DFT-PBE predicts that intermetallic NiCoCu₂In₂ (P-6m2, no. 187) has a density of electronic states g(E) within roughly 0.2 eV on either side of the Fermi level of 0.707 states/eV per atom, a spin polarization near the Fermi level of -26.33 % and a largest atomic spin magnetic moment of 0.654 μB. DFT-r2SCAN gives LiNbSe₃ (lithium niobium selenide) (R-3c, no. 167) (under 16 GPa pressure) (remark: doubtful) a density of electronic states g(E) within roughly 0.2 eV on either side of the Fermi level of 0.115 states/eV per atom. SevenNet-l3i5 (machine-learned potential) gives Mg₄S₃SnTe₂ (I4mm, no. 107) a formation enthalpy of -0.92 eV per atom. rev-vdW-DF2 predicts that Y₂InN₃ (yttrium indium nitride) (Immm, no. 71) (remark: doubtful: it includes the strain energy of another functional's geometry) has a formation enthalpy of -1.23 eV per atom. MACE-MPA-0 (machine-learned potential) gives ordered Mg₀.₅Zn₀.₅Se (P3m1, no. 156) a V/N of 25.5 A^3/atom. MACE-MPA-0 (machine-learned potential) gives ordered Sn₀.₅Ge₀.₅ (R3m, no. 160) (under biaxial strain of -1.6% in the (0001) plane) a ΔE vs. the undeformed cell of 3.807 meV per atom and an average in-plane stress (tensile positive) of -1.357 GPa. DFT-PBEsol predicts that Ba2InPO6 (P4/mmm) has a formation enthalpy of -2.18 eV per atom. PBE+D3(BJ) predicts that S₂SeSn₂Te (P3m1, no. 156) (-0.5% [0001] uniaxial strain) has an a of 3.800 angstrom, a cell parameter along the c axis of 24.07 angstrom, a mass per unit volume of 5.607 g/cm³, a ⟨dNN⟩ of 2.698 angstrom, a shortest Sn nearest-neighbour distance of 2.618 angstrom and a longest Sn bond length in the first coordination shell of 2.932 angstrom. DFT (LDA) gives MgZnGe2O6 (R3) (+2.4% uniaxial strain along [11-20], other dimensions held) (remark: doubtful) a harmonic mean of the directional hole effective masses of 2.507 m_0. DFT-PBE gives Hf₂O₈SiZr (I-42m, no. 121) (remark: doubtful: it includes the strain energy of another functional's geometry) a formation enthalpy of -3.32 eV per atom. DFT-PBE gives NiBr₂ (nickel bromide) (R-3m, no. 166) ((0001) plane strained biaxially by +2.4%, remaining dimensions unchanged) a calculated band-gap energy of 0.72 eV. Experiment gives unstrained NiBr2 (R-3m) a band gap of 3.5 eV (single crystal, 100 K, photoconductivity). PBE+D3(BJ) predicts that NaH (sodium hydride) (Fm-3m, no. 225) (remark: doubtful; without LO-TO splitting) has an ω_max(Γ) of 635 1/cm. Measurements on it find a highest zone-centre phonon of 500.3 cm⁻¹ (powder, zone-centre TO phonon).